Computed values

As measured, BiO (phase not stated) has a formation enthalpy of -49.5 kcal/mol (298 K). At the LDA level, bismuth oxide (BiO) (space group R-3m) shows an energy of formation of -1.06 eV per atom. At the HSE06 level, Ge2I4Te3 (space group P-3m1) shows a computed least direct gap of 1.30 eV. At the a learned potential, at 300 K with vibrations, on a structure that the potential relaxed and DFT didn't level, K4CaMg3F12 (space group Im-3m) shows a volume at 300 K with vibrations by a learned potential of 13.77 Å³ per atom. At the r2SCAN level, AsAuSi (space group Pca21) shows a volume of 21.2 Å³ per atom. At the r2SCAN+rVV10 level, scheelite-type O4TcTl shows a volume of 17.2 Å³ per atom. At the HSE06 level, N2SiZn (space group Pmc21) shows a volume of 10.3 Å³ per atom. At the PBEsol level, sodium holmium nickel boride (NaHo3Ni4B16) (space group I-4m2) shows a bulk modulus of 189 GPa. According to r2SCAN+rVV10, F2H2K2Mg (space group I4/mmm) has a density of 2.21 g/cm³, an energy above competing phases of 9 meV/atom and a cohesive energy of 3.34 eV/atom. At the r2SCAN+rVV10 level, Ba3TcN3 (space group P63/m) shows an energy of formation of -0.84 eV per atom. At the HSE06 level, BLiTe2 (space group I-42d) shows a computed least direct gap of 1.85 eV. At the r2SCAN level, O4Ra2Si (space group Pnma) shows a volume of 17.2 Å³ per atom. According to r2SCAN, Ba2CaCl3I3 (space group P31m) has an electronic permittivity of 3.65. According to r2SCAN, the Na-Pd-Ga compound NaPdGa (space group Pnma) has a width of the hyperbolic range of photon energy of 0.00 eV, a chroma C* of 7, a lightness L* of 85, a redness a* of 1, a yellowness b* of 7 and a least plasma energy over polarisations of 3.99 eV. At the Boltzmann equation in PET-OMAD (on a structure that the potential relaxed and DFT didn't) level, GeS2Sr (space group P21/m) (temperature: 300) shows a free path beyond which half of the heat is carried at 300 K by the Boltzmann equation in a learned potential of 30.2 nm. At the r2SCAN+rVV10 level, Cl2IPZn3 (space group Pm) shows a density of 3.97 g/cm³, an energy above competing phases of 10 meV/atom and a cohesive energy of 2.65 eV/atom. According to r2SCAN with independent particles and HSE06's gap, at long wavelengths, C3N6Sc2 (space group P63/mcm) (gap: HSE06, wavelength: 589, thickness: 500) has a long-wave refractive index by independent particles of 2.03 and a long-wave birefringence by independent particles of 0.838. According to r2SCAN, CaYHg2 (space group Fm-3m) has a net moment of 0.00 μB per atom. At the r2SCAN level, the La-Yb-Th compound La2YbTh2 (space group R-3m) (remark: the magnetic order is undecided) shows a largest atomic moment of 0.11 μB, a magnetisation of 0.03 T, a size of the spin polarisation at Fermi level of 1 % and a lead of parallel spins over the best other order of 3.3 meV per magnetic atom. In experiments on ILuO (P4/nmm), the volume is 22.80 Å³/atom (293 K, diffraction). According to r2SCAN+D4, ILuO (space group P4/nmm) has a volume of 22.9 Å³ per atom. According to r2SCAN, ZrCu3Si2 (space group P4/nmm) has a phonon-limited resistivity at 300 K along the best direction of 11.52 μΩ cm, a ratio of the highest to the lowest resistivity by direction of 2.42, a phonon-limited resistivity at 77 K by Ziman's formula in r2SCAN of 1.57 μΩ cm, a rise of the phonon-limited resistivity with temperature at 300 K in r2SCAN of 0.39 % per K, a Drude lifetime of the electrons at 300 K in r2SCAN of 17.2 fs and a plasma energy in r2SCAN of 4.46 eV. According to linear response in r2SCAN, LiAg2Al (space group Fm-3m) has an electron-phonon coupling λ of 0.30. According to r2SCAN, Be3As2 (space group P42/nmc) has a net moment of 0.00 μB per atom. At the crystal optics for second-harmonic generation (r2SCAN's bands, shifted to HSE06's gap) level, CaGeN2 (space group I-42d) (wavelength: 1064) shows a birefringence at 1064 nm of 0.068 and a shortest phase-matched harmonic of 529 nm. At the Boltzmann equation in PET-OMat, on a structure that the potential relaxed and DFT didn't level, B2Se4Yb (space group Cccm) (temperature: 300, grain: 50) shows a mean lattice thermal conductivity at 300 K by the Boltzmann equation in a learned potential of 2.98 W/(m K), a lattice thermal conductivity in its best direction at 300 K by the Boltzmann equation in a learned potential of 4.25 W/(m K), a lattice thermal conductivity in its worst direction at 300 K by the Boltzmann equation in a learned potential of 2.29 W/(m K), a ratio of the best direction's lattice thermal conductivity to the worst's at 300 K by the Boltzmann equation in a learned potential of 1.85, a mean lattice thermal conductivity with one isotope of each element at 300 K by the Boltzmann equation in a learned potential of 3.12 W/(m K) and a mean width of the phonons, as a share of their frequency, at 300 K by the Boltzmann equation in a learned potential of 1.6 %. According to r2SCAN, barium terbium iron oxide (BaTbFe2O5) (space group Pmma) has a volume of 12.8 Å³ per atom. According to r2SCAN, GeS4Zn2 (space group I-4) (temperature: 300, doping: 19) has a conductivity mass with 10¹⁹ electrons per cm³ at 300 K of 0.30 mₑ, a complexity factor with 10¹⁹ electrons per cm³ at 300 K of 1.1, a peak power factor with electrons at 300 K for 10 fs along the best axis of 5.5 μW/(cm K²), a conductivity mass with 10¹⁹ holes per cm³ at 300 K of 0.90 mₑ, a complexity factor with 10¹⁹ holes per cm³ at 300 K of 5.4 and a peak power factor with holes at 300 K for 10 fs along the best axis of 34.0 μW/(cm K²). At the r2SCAN+U level, Mg2CoMoO6 (space group R3) shows a density of 4.72 g/cm³ and an energy above competing phases of 41 meV/atom. According to r2SCAN+rVV10, In2Se2Te (space group Cm) has a net moment of 0.00 μB per atom. According to r2SCAN, zirconium gallium antimonide (Zr2GaSb3) (space group P-4m2) has a net moment of 0.00 μB per atom. According to r2SCAN+rVV10, CrSe (space group Cccm) has a computed band gap of 0.81 eV. According to r2SCAN, AsLi5O5 (space group C2/m) has a mean electron mass of 0.64 electron masses. According to r2SCAN, rubidium scandium telluride (RbScTe2) (space group R-3m) has a static permittivity of 13.8.